Calculations on Ga6AlAs6Sb (space group Cm) (+0.8% biaxial strain in the (001) plane) with PBEsol yield a calculated VBM–CBM gap of 0.3 eV. Calculations on InGaZnO4 (space group R3m) (-1.2% uniaxial strain along [0001]) with PBEsol yield an a of 3.331 Å, a c-axis lattice parameter of 25.49 Å, a D_calc of 6.385 g/cm³, a mean nearest-neighbour distance of 1.980 Å, a min. Zn–1NN distance of 1.963 Å and a longest Zn–neighbour distance in the first coordination sphere of 1.995 Å. Measurements on InGaZnO4 (R-3m) find a density of 6.1 g/cm³ (single crystal, epitaxial film, X-ray reflectivity). With MACE-MPA-0 (machine-learned potential), we obtain for LuYAl2O6 (space group R32) (at 1.5 GPa) a cell volume per atom of 10 Å^3/atom. Calculations on Ag2PdO2 (space group Immm, #71) (biaxially strained by +3.6% in the (001) plane) with r2SCAN yield a strain-induced change in total energy of 18.91 meV atom⁻¹ and a mean biaxial stress (tension positive) of 6.111 GPa. Calculations on ordered AlAs0.5Sb0.5 (space group R3m, #160) with PET-OMAD-S (machine-learned potential) yield an arithmetic mean of the Voigt and Reuss shear moduli of 30.76 GPa, a Young's modulus E in the Hill approximation of 78.11 GPa, an elastic modulus C11 of 101.7 GPa, an elastic modulus C12 of 34.10 GPa, an elastic modulus C13 of 31.41 GPa and an elastic modulus C33 of 112.0 GPa. With PBE, we obtain for ZrGa3 (space group I4/mmm) a calculated VBM–CBM gap of 0.0 eV. With HSE06@PBE, we obtain for tetragonal YOF a calculated VBM–CBM gap of 6.7 eV. Experiment gives YOF (R-3m) a band gap of 7.2 eV (powder). With PW91, we obtain for CaTi4P6O24 (space group R-3, #148) (+2.25% strain applied along the [0001] axis) (remark: doubtful) a hole eff. mass (directional harmonic avg.) of 5.545 m_e. Calculations on PdNiGe2 (space group Pmn21) with MACE-MPA-0 (machine-learned potential) (remark: without LO-TO splitting) yield a highest Γ-point phonon frequency of 240 cm^-1. Calculations on NiTi2 (space group Fm-3m, #225) with PBEsol yield a Poisson's ratio (Voigt–Reuss–Hill average) of 0.455, a longitudinal sound velocity vl (polycrystalline) of 5.212 km/s, an isotropic aggregate VS of 1.500 km/s and a Debye temperature (elastic) of 202.1 K. With PBE, we obtain for ordered Cs0.5Na0.5Cl (space group R-3m, #166) (remark: without LO-TO splitting) a highest Γ-point phonon frequency of 154 cm^-1. Calculations on PbSnBr4 (space group P4/nmm, #129) with HSE06 yield a calculated VBM–CBM gap of 1.9 eV. Calculations on Zr2AgCuSi4 (space group P-4m2, #115) (-1% strain applied along the [110] axis) with LDA yield a density of states N(E) averaged over approximately EF ± 0.2 eV of 0.385 states/eV per atom, a strain-induced change in total energy of 1.206 meV atom⁻¹ and a tension-positive uniaxial stress of -2.669 GPa. With PET-OMat-S (machine-learned potential), we obtain for Li2GaVO4 (space group C2/m, #12) a lowest optical-branch frequency at the BZ center (negative for an imaginary mode) of 164.9 cm^-1. With WC, we obtain for EuSi2 (space group P4132) a net spin moment of 2.3 Bohr magnetons per atom. With PBE, we obtain for NbTiSi2 (space group Cmmm, #65) (remark: doubtful) a density of states N(E) averaged over approximately EF ± 0.2 eV of 0.516 states/eV per atom. Calculations on WSSe (space group P-6m2, #187) (biaxially strained by +1.6% in the (0001) plane) with PBE+D3(BJ) yield a strain along the (0001) plane normal of -0.580 %. Calculations on Mg2Co3O5 (space group Imm2) with r2SCAN+rVV10 yield a net spin moment of 0.9 Bohr magnetons per atom. Calculations on Ag7CuNi4Sn4 (space group Pm, #6) (biaxially strained by +1% in the (010) plane) with MACE-MPA-0 (machine-learned potential) yield a cell volume per atom of 17 Å^3/atom. Calculations on Mg6SeSTe4 (space group P3, #143) with SevenNet-l3i5 (machine-learned potential) yield an arithmetic mean of the Voigt and Reuss shear moduli of 14.09 GPa, a Young's modulus E in the Hill approximation of 37.30 GPa, an elastic modulus C11 of 55.93 GPa, an elastic modulus C12 of 28.67 GPa, an elastic modulus C13 of 22.97 GPa and an elastic modulus C33 of 56.58 GPa. Calculations on zincblende ZrC with PBEsol yield an arithmetic mean of the Voigt and Reuss shear moduli of 34.58 GPa, a Young's modulus E in the Hill approximation of 96.52 GPa, an elastic modulus C11 of 179.7 GPa, an elastic modulus C12 of 140.8 GPa and an elastic modulus C44 of 50.82 GPa. Measurements on ZrC (Fm-3m) find a shear modulus of 173 GPa (298 K) and a Young's modulus of 400 GPa (ceramic, typical value). Calculations on VGe3 (space group Pm-3n, #223) (+1.5% strain applied along the [111] axis) with r2SCAN yield a net spin moment of 0.5 Bohr magnetons per atom. Calculations on CsSnI2Br (space group Imma, #74) (C2/m-ordered) with r2SCAN yield a D_calc of 4.293 g/cm³, a mean nearest-neighbour distance of 3.265 Å, an a of 8.539 Å, a cell parameter along the b axis of 12.47 Å and a c-axis lattice parameter of 8.507 Å. Calculations on a nanosheet of MgP2SnS6 with r2SCAN yield a CBM depth below vacuum of 3.7 eV.